Simulation summary

| Crystal | Space group | System | observed | Theory | Remark | Result |
|---|---|---|---|---|---|---|
| HoFe₆Al₆ | Immm | - | - | DFT (PBE) | - | cell length a 4.983 Å; unit cell dimension b 8.492 Å; cell parameter along the c axis 8.621 Å |
| PtFe | R3̄m | - | PtFe (tetraferroplatinum, P4/mmm): density = 15.07 g/cm³ | DFT (PBEsol) | - | cell length a 2.687 Å; cell parameter along the c axis 12.96 Å; mass density 15.42 g cm⁻³; mean nearest-neighbor separation 2.660 Å |
| W₄SeTe₇ | P3m1 | under uniaxial strain of -3% in the [11̄00] direction | - | rev-vdW-DF2 | - | cell length a 3.432 Å; cell parameter along the c axis 28.14 Å; mass density 9.703 g cm⁻³; mean nearest-neighbor separation 2.687 Å; shortest bond length from Te to its first coordination sphere 2.712 Å; longest Te–neighbour distance in the first coordination sphere 2.740 Å |
| RbIn₃Se₂ | P6/mmm | - | - | DFT (PBEsol) | doubtful | cell length a 6.394 Å |
| CrFeHfSn₂ | P2₁/c | - | - | DFT (PBE) | - | cell length a 8.449 Å; unit cell dimension b 7.524 Å; cell parameter along the c axis 5.677 Å; conventional unit-cell parameter β 90.90 deg |
| Al₂CS | R3m | -1% biaxial strain parallel to (0001) | - | DFT (PBE) | - | cell length a 3.421 Å; cell parameter along the c axis 18.31 Å; mass density 2.632 g cm⁻³; mean nearest-neighbor separation 2.036 Å; shortest bond length from C to its first coordination sphere 1.913 Å; longest C–neighbour distance in the first coordination sphere 2.008 Å |
| GaAlP₂ | P3m1 | under uniaxial strain of +1.6% in the [0001] direction | - | DFT (PBE) | - | cell length a 3.872 Å; cell parameter along the c axis 6.484 Å; mass density 3.130 g cm⁻³; mean nearest-neighbor separation 2.384 Å; shortest bond length from P to its first coordination sphere 2.381 Å; longest P–neighbour distance in the first coordination sphere 2.415 Å |
| NbTaN₂ | P6̄m2 | P6̄m2 chemical order, 25% hetero-pairs | - | r2SCAN meta-GGA | - | cell length a 2.946 Å; cell parameter along the c axis 5.768 Å; mass density 11.56 g cm⁻³; mean nearest-neighbor separation 2.227 Å |
| Co₃Fe | C2/m | - | - | DFT (PBEsol) | - | cell length a 8.170 Å; unit cell dimension b 2.467 Å; cell parameter along the c axis 4.265 Å; mass density 9.127 g cm⁻³; mean nearest-neighbor separation 2.441 Å; conventional unit-cell parameter β 100.0 deg |
| MnFe₂Ni | P4/mmm | under uniaxial strain of -1% in the [001] direction | - | DFT-LDA | doubtful | cell length a 2.416 Å; cell parameter along the c axis 6.826 Å; mass density 9.394 g cm⁻³; mean nearest-neighbor separation 2.394 Å; shortest bond length from Mn to its first coordination sphere 2.387 Å; longest Mn–neighbour distance in the first coordination sphere 2.416 Å |
| HfSnSe₂S₂ | - | sheet, in-plane uniaxial ε = +0.8%, ⊥ shortest lattice translation | - | DFT (PBE) | - | cell length a 3.712 Å; unit cell dimension b 6.661 Å; mean nearest-neighbor separation 2.585 Å; distance between the outermost atomic planes 3.076 Å; shortest bond length from Hf to its first coordination sphere 2.492 Å; longest Hf–neighbour distance in the first coordination sphere 2.783 Å |
| K3NaCr2O8 | P-3m1 | at 1.5 GPa | K3NaCr2O8 (hexagonal, P-3m1) at ambient pressure: density = 2.767 g/cm³; K3NaCr2O8 (P-3m1) at ambient pressure: a = 5.858, c = 7.523 Å (diffraction) | r2SCAN meta-GGA | - | cell length a 5.739 Å; cell parameter along the c axis 7.410 Å; mass density 2.925 g cm⁻³; mean nearest-neighbor separation 1.911 Å; shortest bond length from Na to its first coordination sphere 2.300 Å; longest Na–neighbour distance in the first coordination sphere 2.300 Å |
| Hf₄Ni₃Sb₂As₆ | P4̄m2 | - | - | DFT (PBE) | - | cell length a 3.921 Å; cell parameter along the c axis 17.57 Å |
| HZO | Pmmn | 8 GPa | - | DFT (PBEsol) | - | cell length a 3.534 Å; unit cell dimension b 3.534 Å; cell parameter along the c axis 10.13 Å; mass density 8.761 g cm⁻³; mean nearest-neighbor separation 2.065 Å |
| GeSi₄C | Imm2 | under uniaxial strain of -1% in the [001] direction | - | DFT-LDA | - | cell length a 3.575 Å; unit cell dimension b 3.641 Å; cell parameter along the c axis 15.32 Å; mass density 3.281 g cm⁻³; mean nearest-neighbor separation 2.164 Å; shortest bond length from Ge to its first coordination sphere 2.113 Å |
| SnAsF | P3m1 | 2 GPa | - | rev-vdW-DF2 | - | cell length a 3.976 Å; cell parameter along the c axis 4.449 Å; mass density 5.798 g cm⁻³; mean nearest-neighbor separation 2.603 Å; avg. NN distance at the Sn site (6 neighbors) 2.605 Å |
| TaNbC₂ | P6̄m2 | - | - | DFT (PBE) | - | cell length a 3.055 Å; cell parameter along the c axis 5.755 Å; mass density 10.63 g cm⁻³; mean nearest-neighbor separation 2.274 Å |
| InGa2ScN4 | P3m1 | -1% uniaxial strain along [0001] | - | DFT (PBEsol) | - | cell length a 3.352 Å; cell parameter along the c axis 10.71 Å; mass density 5.660 g cm⁻³; mean nearest-neighbor separation 1.995 Å; shortest bond length from Ga to its first coordination sphere 1.931 Å; longest Ga–neighbour distance in the first coordination sphere 2.017 Å |
| germanium monoxide | - | sheet | - | r2SCAN meta-GGA | doubtful | cell length a 4.394 Å |
| ScCoP | Pnma | - | a = 6.268, b = 3.75, c = 7.05 Å (X-ray diffraction, on the paper's own axes) | DFT (PBE) | - | cell length a 6.270 Å; unit cell dimension b 3.750 Å; cell parameter along the c axis 6.999 Å |
| LaYAl₂S₆ | R32 | - | - | DFT (PBEsol) | - | cell length a 6.674 Å; cell parameter along the c axis 15.14 Å; mass density 4.045 g cm⁻³; mean nearest-neighbor separation 2.449 Å; shortest bond length from Y to its first coordination sphere 2.681 Å; longest Y–neighbour distance in the first coordination sphere 2.681 Å |
| Pd2Ni2SiGe3 | Pm | +1.2% biaxial strain in the (001) plane | - | DFT (PBE) | - | cell length a 5.713 Å; unit cell dimension b 3.512 Å; cell parameter along the c axis 5.970 Å; mass density 7.987 g cm⁻³; mean nearest-neighbor separation 2.400 Å; shortest bond length from Ge to its first coordination sphere 2.362 Å |
| WMoCo₃Ru₃ | P6̄m2 | - | - | DFT (PBE) | - | cell length a 5.346 Å; cell parameter along the c axis 4.217 Å; mass density 12.09 g cm⁻³; mean nearest-neighbor separation 2.600 Å; shortest bond length from Mo to its first coordination sphere 2.601 Å; longest Mo–neighbour distance in the first coordination sphere 2.674 Å |
| Bi₂FeAlO₆ | R3 | +1% biaxial strain parallel to (0001) | - | DFT (PBEsol) | not the ground state | cell length a 5.543 Å; cell parameter along the c axis 13.50 Å; mass density 8.278 g cm⁻³; mean nearest-neighbor separation 2.007 Å; shortest bond length from Bi to its first coordination sphere 2.297 Å; longest Bi–neighbour distance in the first coordination sphere 2.484 Å |